Compound, Symmetry, System, experimental value, Functional, Remark, Result
FeGe2, P4/mmm, -, "FeGe2 (tetragonal Al2Cu type, I4/mcm): ordered moment = 1.2 μB (for Fe)", DFT (PBE), -, density of states within about 0.2 eV of the Fermi level 0.502 states/eV per atom; mean Fermi velocity 2.490 10⁵ m/s; spin polarisation near the Fermi level 39.37 %; largest spin moment on one atom 0.190 μB
Sb₂OS₂, -, "sheet, uniaxially strained in-plane by +4.8%, normal to a shortest lattice vector, remaining dimensions unchanged", -, hybrid DFT (HSE06), -, ionization energy 5.95 eV
Ge₂SiC, No. 156, at 1 GPa, -, rev-vdW-DF2, -, change in volume -1.780 %
LaRu3Si2, P6/mmm, -3% uniaxial strain along [0001], -, DFT (PBE), doubtful, energy relative to the unstrained cell 1.728 meV/atom